triclinic Cu2RuS3 (space group P1, no. 1); r²SCAN+rVV10; volume: 14.6 Å³/atom
ZnMn2(PO4)2·H2O (space group P21/c); r²SCAN+U; largest site-resolved magnetic moment: 4.27 Bohr magnetons; saturation magnetisation μ_0M_s: 0.00 T; energy advantage of parallel spin alignment over the best alternative arrangement: -9 meV per magnetic atom
monoclinic BaNS4V3 (space group Cm, no. 8); r2SCAN meta-GGA; calculated E_gap: 0.00 eV
cubic FeRu6Sn14 (space group Im-3m, no. 229); r2SCAN meta-GGA; volume: 20.0 Å³/atom
orthorhombic BiLaS5Sn (space group Pbam, no. 55); r²SCAN+rVV10; net magnetic moment μ: 0.00 Bohr magnetons per atom
triclinic NbS6SiSn2 (space group P1, no. 1); r²SCAN+rVV10; theoretical density: 4.04 g/cc; energy above the convex hull of competing phases: 42 meV atom⁻¹; E_coh: 4.47 eV per atom; density of states at the Fermi level: 0.17 per eV per atom
rhombohedral LiScTe2 (space group R-3m, no. 166); an optimally tuned hybrid (PBE-based); tuned short-range exact-exchange mixing parameter: 33.4 %; spread Ω of the Wannier function used in the optimal tuning: 3.21 Å²
(112) tetragonal AlO4V surface (space group I-4, no. 82); r2SCAN meta-GGA; surface energy: 0.84 J/m²
(015) orthorhombic CrN3Th2 surface (space group Immm, no. 71); r2SCAN meta-GGA; surface energy: 1.66 J/m²
WO2 (space group Pbcn); r²SCAN+U; calculated E_gap: 0.92 eV
YRhZnSi (space group Pmmm); r2SCAN meta-GGA; theoretical density: 6.64 g/cc; energy above the convex hull of competing phases: 18 meV atom⁻¹; E_coh: 4.82 eV per atom; density of states at the Fermi level: 0.50 per eV per atom
L10 FeNi (space group P4/mmm); r2SCAN meta-GGA; largest site-resolved magnetic moment: 2.95 Bohr magnetons; saturation magnetisation μ_0M_s: 1.84 T; magnitude of the spin polarisation of the Fermi-level density of states: 55 %; energy advantage of parallel spin alignment over the best alternative arrangement: 136 meV per magnetic atom [measured: Fe0.5Ni0.5 (alloy, Fm-3m): ordered moment = 2.54 μB (single crystal, for Fe, 300 K, disordered, neutron scattering); FeNi (fcc, Fm-3m): saturation magnetisation = 1.6 T]
V3Si2O7 (space group C2/m); r²SCAN+U; net magnetic moment μ: 0.00 Bohr magnetons per atom
Sr2SnTcO6 (space group P21/c); HSE06 hybrid DFT; net magnetic moment μ: 0.00 Bohr magnetons per atom
rhombohedral Ga3N5W (space group R3m, no. 160); r2SCAN meta-GGA; theoretical density: 7.68 g/cc; energy above the convex hull of competing phases: 216 meV atom⁻¹; E_coh: 4.87 eV per atom
monoclinic Ba2Fe7GaMn2O16 (space group P2, no. 3); r²SCAN+U; compression modulus: 116 GPa
monoclinic Ag2O4SnSr (space group C2/m, no. 12); r2SCAN meta-GGA; formation energy from the elements: -1.53 eV per atom
tetragonal B2NbW (space group I4_1md, no. 109); HSE06 hybrid DFT; calculated E_gap: 0.00 eV
zavaritskite (BiFO); r2SCAN meta-GGA; net magnetic moment μ: 0.00 Bohr magnetons per atom
CoF2 (space group P-31m); r²SCAN+U+rVV10; calculated E_gap: 3.78 eV
Sr2NiGa5Si (space group Cmcm); r2SCAN meta-GGA; theoretical density: 5.61 g/cc; energy above the convex hull of competing phases: 43 meV atom⁻¹; E_coh: 3.51 eV per atom; density of states at the Fermi level: 0.39 per eV per atom
Rh2GaAs (space group Pmn21); r2SCAN meta-GGA; formation energy from the elements: -0.57 eV per atom
monoclinic La3SbSe4Sr (space group C2/m, no. 12); r2SCAN meta-GGA; formation energy from the elements: -2.08 eV per atom
orthorhombic Ga3Ge2 (space group P222_1, no. 17); r2SCAN meta-GGA; formation energy from the elements: 0.05 eV per atom
rhombohedral BaO6TiY2 (space group R3, no. 146); r2SCAN meta-GGA; volume: 13.7 Å³/atom
orthorhombic InN6W2Y (space group Pmc2_1, no. 26); r²SCAN+rVV10; volume: 12.2 Å³/atom
orthorhombic Ga2S6SiZn (space group Pna2_1, no. 33); r²SCAN+rVV10; theoretical density: 3.37 g/cc; energy above the convex hull of competing phases: 23 meV atom⁻¹; E_coh: 3.93 eV per atom
hexagonal In2N4Zn3 (space group P6_3/mmc, no. 194); r2SCAN meta-GGA; net magnetic moment μ: 0.00 Bohr magnetons per atom
Ge2Se3 (space group R-3m); rev-vdW-DF2; calculated E_gap: 0.00 eV [measured: Ge2Se3 (amorphous): optical gap = 1.8 eV]
PdGaF7 (space group P21/c); r²SCAN+rVV10; net magnetic moment μ: 0.00 Bohr magnetons per atom
monoclinic MgS4Zn3 (space group C2, no. 5); HSE06 hybrid DFT; calculated minimum vertical gap between the valence and conduction bands: 3.02 eV [measured: Zn0.75Mg0.25S (alloy, P63mc): band gap = 3.95 eV (film, 300 K, optical transmission)]
monoclinic O6Ta2Ti (space group C2/m, no. 12); r²SCAN+U; net magnetic moment μ: 0.00 Bohr magnetons per atom